First-principles data

At the r2SCAN level, PbSe<sub>2</sub> in I4/mcm (remark: doubtful: the gap is so narrow that the bands may be crossed or inverted) shows a calculated E<sub>gap</sub> of 0.04 eV.

At the PBEsol+D3 level, ZnInAsS in R3m shows a calculated E<sub>gap</sub> of 0.00 eV.

At the HSE06 level, BeAg₂PbO₄ in I4̄ (remark: doubtful) shows a calculated E<sub>gap</sub> of 0.66 eV.

At the HSE06 level, La3Y3Hg3Mg2Al in Imm2 shows a calculated E<sub>gap</sub> of 0.00 eV.

When Mg0.5Zn0.5O (alloy, P63mc) is measured, the band gap is 4.5 eV (film). According to ωB97X, ordered Mg<sub>0.5</sub>Zn<sub>0.5</sub>O in R3m (at 6 gigapascals) has a calculated E<sub>gap</sub> of 8.55 eV.

Experiment gives unstrained ZrN (Fm-3m) a band gap of 0 eV (a metal, no gap). According to HSE06, rock-salt ZrN in Fm-3m (-2.4% uniaxial deformation along [001]) has a calculated E<sub>gap</sub> of 0.00 eV.

At the GW (G0W0 from HSE06) level, BaGeTeO<sub>6</sub> in P-6c2 shows a calculated E<sub>gap</sub> of 6.22 eV.

At the HSE06 level, ZrMo<sub>2</sub>N in P4/nmm (fixed ZrNb<sub>2</sub>N cell) shows a calculated E<sub>gap</sub> of 0.00 eV.

At the BEEF-vdW level, CaAuAs in Cmc2<sub>1</sub> shows a calculated E<sub>gap</sub> of 0.00 eV.

At the r2SCAN level, Zn<sub>2</sub>LaCu in F-43m shows a calculated E<sub>gap</sub> of 0.00 eV.

At the HSE06+D3(BJ) level, ordered Al<sub>0.25</sub>In<sub>0.75</sub>S<sub>2</sub> in Cm shows a calculated E<sub>gap</sub> of 1.88 eV.

At the HSEsol+SOC level, ordered Ti<sub>0.5</sub>Zr<sub>0.5</sub>Ni in Amm2 shows a calculated E<sub>gap</sub> of 0.00 eV.

According to GW (G0W0 from HSE06), TaS2H in R3m has a calculated E<sub>gap</sub> of 3.16 eV.

According to LDA, GaAl<sub>2</sub>PAs<sub>2</sub> in I-4m2 (+1% uniaxial deformation along [001]) has a calculated E<sub>gap</sub> of 1.31 eV.

At the rMS-RPBEl level, Li<sub>2</sub>YBiTe<sub>4</sub> in P2/m shows a calculated E<sub>gap</sub> of 1.35 eV.

At the B3LYP level, Si<sub>3</sub>Ge<sub>2</sub>Sn in I-4m2 (-1.2% uniaxial deformation along [001]) shows a calculated E<sub>gap</sub> of 1.30 eV.

According to HISS, LuCuOTe in P4/nmm has a calculated E<sub>gap</sub> of 2.32 eV.

According to r2SCAN, La<sub>5</sub>YAu<sub>4</sub>Hg<sub>2</sub> in I4mm has a calculated E<sub>gap</sub> of 0.00 eV.

According to r²SCAN+SOC, MgCdPt<sub>2</sub>In<sub>2</sub> in P-4m2 (-2% isotropic strain within the (001) plane) has a calculated E<sub>gap</sub> of 0.00 eV.

In experiments on In0.6Al0.4P (alloy, P63mc), the band gap is 2.23 eV (nanostructure, 300 K, photoluminescence). According to rev-vdW-DF2, ordered In<sub>0.6</sub>Al<sub>0.4</sub>P in I-4m2 (+2% biaxial (001) strain at constant perpendicular cell length) has a calculated E<sub>gap</sub> of 1.02 eV.

At the HSE06 level, AgCuSc<sub>2</sub>Se<sub>4</sub> in I-42m shows a calculated E<sub>gap</sub> of 2.34 eV.

When unstrained InGaZnO4 (R-3m) is measured, the band gap is 3.27 eV (powder, optical gap). At the GW (G0W0 from r²SCAN) level, InGaZnO<sub>4</sub> in R3m (+1.5% [0001]/[11-20] shear strain) shows a calculated E<sub>gap</sub> of 3.10 eV.

Measurements on CaSi2 (Cc type, tetragonal) at ambient pressure find a band gap of 0 eV (a metal, no gap). According to LDA, AlB2-type CaSi<sub>2</sub> (at 2.5 gigapascals) has a calculated E<sub>gap</sub> of 0.00 eV.

According to PBEsol, ordered Sn<sub>0.125</sub>Ge<sub>0.25</sub>Si<sub>0.625</sub> in P-42m (remark: doubtful: the gap is so narrow that the bands may be crossed or inverted) has a calculated E<sub>gap</sub> of 0.05 eV.